Q: What does optB88-vdW give for MgZn₂SeTe₂ (P3m1)?
A: The calculated largest energy gap near the Fermi level is 0.515 eV and the calculated HOMO-LUMO gap is 0.515 eV.

Task: estimate the HSE06 hybrid DFT result for a neutral N vacancy (site 6 of 6) in ScGa2Al3N6 (P3m1) (36-atom cell).
Answer: calculated largest energy gap near the Fermi level 3.245 eV and calculated HOMO-LUMO gap 0.000 eV

Task: estimate the HSE06 hybrid DFT result for substitutional Sr on the K site (6-fold site) in K₃NO₃ (I4cm) (Sr doping level: 16.7%) (remark: doubtful).
Answer: calculated largest energy gap near the Fermi level 1.574 eV

Q: What does HSE06 hybrid DFT give for hexagonal InGaO₃?
A: The calculated largest energy gap near the Fermi level is 3.306 eV and the calculated HOMO-LUMO gap is 3.306 eV.
When InGaO3 (β-Ga2O3 type, C2/m) is measured, the band gap is 3.3 eV (approximate).

Q: What does PBEsol+SOC give for BaZnS₂O₈ (P3̄)?
A: The calculated largest energy gap near the Fermi level is 5.163 eV and the calculated HOMO-LUMO gap is 5.163 eV.

Task: estimate the HSE06 hybrid DFT result for substitutional Bi on the Li site in LiNbO3-type lithium tantalate (Bi doping level: 12.5%) (remark: doubtful: the moment doesn't fit the electron count, so bands are partly filled on this k-mesh).
Answer: calculated largest energy gap near the Fermi level 4.027 eV, calculated HOMO-LUMO gap 0.000 eV, total magnetic moment per cell 0.750 μB and highest spin moment of any atom 0.150 μB
In the lab, undoped LiTaO3 (R3c) shows a band gap of 4.8 eV.

Task: estimate the DSH result for CdZn₇O₈ (P3m1).
Answer: calculated largest energy gap near the Fermi level 2.565 eV and calculated HOMO-LUMO gap 2.565 eV

Task: estimate the HSE06 hybrid DFT result for silver thiophosphate (Pmn2₁).
Answer: calculated largest energy gap near the Fermi level 2.250 eV and calculated HOMO-LUMO gap 2.250 eV
Experimentally, it has an optical gap of 2.43 eV (at room temperature, by diffuse reflectance).

Q: What does DD-RSH-CAM give for substitutional Zn on the Al site (next to 4 P) in InAl₃P₃Sb (R3m) (1 of 12 replaced) (remark: doubtful)?
A: The calculated largest energy gap near the Fermi level is 0.859 eV, the total magnetic moment per cell is 0.000 μB and the highest spin moment of any atom is 0.000 μB.

Q: What does HSE06 hybrid DFT give for Ga2Al4P3Sb3 (Pm)?
A: The calculated largest energy gap near the Fermi level is 0.787 eV and the calculated HOMO-LUMO gap is 0.787 eV.

Q: What does HSE06 hybrid DFT give for a neutral Na monovacancy in sodium hexafluorotitanate (P3̄1m) (27 atoms per supercell)?
A: The calculated largest energy gap near the Fermi level is 6.051 eV, the calculated HOMO-LUMO gap is 0.000 eV, the total magnetic moment per cell is 1 μB and the highest spin moment of any atom is 0.169 μB.

Q: What does RS-DDH give for a neutral Se monovacancy in W₂SSeTe₂ (P3m1) (24 atoms per supercell)?
A: The calculated largest energy gap near the Fermi level is 0.665 eV and the calculated HOMO-LUMO gap is 0.665 eV.